Simulation summary

## WNb3Se2Te6 [P3m1]
rVV10 results
remark: doubtful
DOS within ~0.4 eV of EF: 0.657 states/eV per atom

## ordered Ta0.5Nb0.5TiSi4 [Amm2, orthorhombic]
PET-OMAD-S (machine-learned potential) results
remark: without LO-TO splitting
highest phonon wavenumber at q = 0 (without LO–TO splitting): 455 1/cm

## In3Ni3Sb2 [Pmm2, orthorhombic]
MACE-MPA-0 (machine-learned potential) results
remark: without LO-TO splitting
highest phonon wavenumber at q = 0 (without LO–TO splitting): 215 1/cm

## AlInCd2O5 [P63/mmc, hexagonal]
MACE-MPA-0 (machine-learned potential) results
shear modulus (VRH average): 33.63 GPa
Hill-averaged Young's modulus: 92.78 GPa
stiffness matrix element C11: 168.5 GPa
stiffness matrix element C12: 95.92 GPa
stiffness matrix element C13: 99.24 GPa
stiffness matrix element C33: 246.2 GPa

## CdGeI6, sheet
WC results
ionisation energy: 6.02 eV

## Hf4Al2CN [P-3m1], +1% biaxial strain in the (0001) plane
PET-MAD-S 1.6 (machine-learned potential) results
mean atomic volume: 16.2 Å3/atom

## Ti2MoHfO8 [C2/m, monoclinic]
GGA-PBEsol results
average Mo-site bond length (6 nearest neighbors): 1.994 Å

## Ni3PtTi4Si4 [Pm, monoclinic], +2.4% biaxial strain in the (001) plane, other dimensions held
r²SCAN+rVV10 results
remark: doubtful: the average over energy may be far from the value at the Fermi level itself, and can even change the other way
DOS within ~0.4 eV of EF: 0.501 states/eV per atom

## Pd2LaSb2 [P4/nmm, tetragonal], -1% biaxial strain in the (100) plane
r²SCAN results
unit-cell parameter c: 10.31 Å
volumetric mass density: 8.675 g/cm^3
mean nearest-neighbour distance: 2.783 Å
minimum first-shell distance around Sb: 2.594 Å
d_max from Sb to its first coordination shell: 2.697 Å
εzz (z normal to the (100) plane): 1.226 %
lab value: unstrained Pd2LaSb2 (P4/nmm): a = 4.568, c = 10.266 Å (polycrystal)

## ordered Hf0.5Ti0.5SeTe, 2D sheet, +1% uniaxial strain along a shortest lattice vector
GGA-PBE results
lattice constant a: 3.801 Å
b-axis length: 6.507 Å
mean nearest-neighbour distance: 2.671 Å
z_max − z_min of the atomic positions: 3.338 Å
minimum first-shell distance around Hf: 2.627 Å
d_max from Hf to its first coordination shell: 2.907 Å

## GaIn2As3 [Cmc21, orthorhombic]
GGA-PBE results
volumetric mass density: 5.269 g/cm^3
mean nearest-neighbour distance: 2.553 Å
lattice constant a: 12.78 Å
b-axis length: 7.383 Å
unit-cell parameter c: 7.002 Å
average As-site bond length (4 nearest neighbors): 2.618 Å

## dilithium carbonate [P63/mmc, hexagonal]
GGA-PBE results
effective mass of electrons: 0.87 m_e

## zirconium(IV) selenide [P-3m1, trigonal]
PBE+D3(BJ) results
B0: 36 GPa

## zinc-blende ZnS [F-43m, cubic]
r²SCAN results
volumetric mass density: 4.162 g/cm^3
mean nearest-neighbour distance: 2.329 Å
lattice constant a: 5.378 Å
average Zn-site bond length (4 nearest neighbors): 2.329 Å
lab value: density 4.04 g/cm³ (blende, granular), a = 5.42 Å (zinc blende, 300 K)

## ordered W0.5Mo0.5STe, 2D sheet, +2% biaxial strain in its plane
HSE06@PBE results
theoretical direct gap Eg,dir: 1.431 eV

## VTaS5 [Pm, monoclinic]
GGA-PBEsol results
volumetric mass density: 4.653 g/cm^3
mean nearest-neighbour distance: 2.282 Å
lattice constant a: 4.595 Å
b-axis length: 4.150 Å
unit-cell parameter c: 7.344 Å
conventional unit cell angle β: 91.54 deg